According to MACE-MPA-0 (machine-learned potential), AuBaGa₂In (Imm2) has a G_H of 21.28 GPa, a Young's modulus (Voigt–Reuss–Hill average) of 55.18 GPa, a Voigt-Reuss-Hill Poisson ratio ν_VRH of 0.297, a polycrystalline longitudinal sound velocity of 3.082 km/s, a transverse acoustic velocity v_T in polycrystalline form of 1.657 km/s and a Θ_D (elastic) of 187.8 K. According to SevenNet-0 (machine-learned potential), AlCdN₃Si (P2₁) (+3% biaxial strain in the (100) plane) (remark: without LO-TO splitting) has a top zone-centre optical mode of 819 cm^-1. At the rVV10 level, rock salt lanthanum monoxide (+3% biaxial strain in the (001) plane) shows a computed E_g of 0.00 eV. Measurements on unstrained LaO (NaCl type, Fm-3m) find a band gap of 0 eV (metallic, no gap). At the DFT (PBEsol) level, Mo5RuAgAl (Pmm2) shows a compression modulus of 245 GPa. At the DFT (PBEsol) level, ordered Sn₀.₂Ge₀.₄Si₀.₄ (R3m) shows a ΔH_f of 0.09 eV/atom. At the hybrid DFT (HSE06) level, GeIrMo (F-43m) shows a C44 of 79.61 GPa, a Voigt-Reuss-Hill Poisson ratio ν_VRH of 0.367, a polycrystalline longitudinal sound velocity of 5.208 km/s, a transverse acoustic velocity v_T in polycrystalline form of 2.390 km/s and a Θ_D (elastic) of 312.4 K. At the PET-OMat-S (machine-learned potential) level, Ag₃CaZn₂ (P6/mmm) shows a G_H of 26.08 GPa, a Young's modulus (Voigt–Reuss–Hill average) of 68.81 GPa, a C11 of 93.07 GPa, a C12 of 42.03 GPa, a C13 of 47.04 GPa and a C33 of 116.3 GPa. At the PET-OMat-S (machine-learned potential) level, Al₃MoZr₄ (I4/mmm) shows a min. optical phonon freq. at Γ (imag. as negative) of 125.6 cm^-1. According to DFT (r2SCAN), La2GaSe (R-3m) has a density of states within about 0.2 eV of the Fermi energy of 0.493 states/eV per atom, a direction-averaged ω_p of 2.919 eV, an ω_p (basal plane) of 3.229 eV, a ħω_p,c of 2.169 eV, a direction-averaged ρλ of 26.02 10⁻¹⁶ Ω m² and an in-plane ρλ product of 21.30 10⁻¹⁶ Ω m². According to DFT (r2SCAN), AgGa₂Ti (P4/mmm) has a min. optical phonon freq. at Γ (imag. as negative) of 108.0 cm^-1. At the SOGGA level, BaN₂Ti (I-42d) shows a m_e* of 1.44 m0. According to DFT (r2SCAN), rhombohedral aluminium carbide (+3% uniaxial strain along [11-20]) has a computed E_g of 1.23 eV. Experimentally, unstrained Al4C3 (R-3m) has a band gap of 2.3 eV (single crystal, optical absorption). At the MACE-MPA-0 (machine-learned potential) level, Ni₂PdPt (P4/mmm) shows a ΔH_f of -0.04 eV/atom. According to DFT (PBEsol), AsLa₂P₄Sc₃ (Imm2) (+0.8% biaxial strain in the (010) plane) has a density of states within about 0.2 eV of the Fermi energy of 0.138 states/eV per atom, a strain energy E_s of 1.813 meV/atom and an average in-plane stress (σ_xx + σ_yy)/2 (tensile > 0) of 1.632 GPa. According to PBEsol+DMFT, V2CN (P3m1) has a largest long-lived d-shell local moment in the paramagnetic state of 0.472 Bohr magnetons, a largest instantaneous d-shell magnetic moment of 1.802 Bohr magnetons and a mass enhancement m*/m of 1.360. At the DFT (PBEsol) level, Co₃MoRh₃Ti (P-4m2) shows an atomic volume of 12.5 Å³ per atom.